Simulation summary

| Crystal | Symmetry | System | Theory | Remark | Average volume per atom [Å^3/atom] | experimental value |
|---|---|---|---|---|---|---|
| orthorhombic LaOS | No. 64 | (001) in-plane biaxial strain of -1.5% | PET-OMAD-S (machine-learned potential) | - | 19 | unstrained LaOS (Cmce): volume 19.43 Å³/atom (diffraction) |
| GeSi3C3Sn | Cm | +1% uniaxial strain along [100] | PET-MAD-S 1.6+D3(BJ) (machine-learned potential) | - | 14 | - |
| cubic ordered Sr0.25Ca0.75F2 | No. 221 | +1% [111] uniaxial strain | PBEsol | - | 14 | - |
| cubic HfO2 | - | - | LDA | - | 10 | volume 11.15 Å³/atom (diffraction) |
| rhombohedral Ag6O8SiW | No. 146 | - | PBEsol+U | - | 15 | - |
| tetragonal MnO | No. 131 | - | PBEsol | not the ground state | 11 | MnO (Fm-3m): volume 10.97 Å³/atom (diffraction) |
| cubic CsF6KPt | No. 216 | - | PET-MAD-S 1.6 (machine-learned potential) | - | 18 | - |
| tetragonal MgO2Sn | No. 99 | - | LDA | - | 17 | - |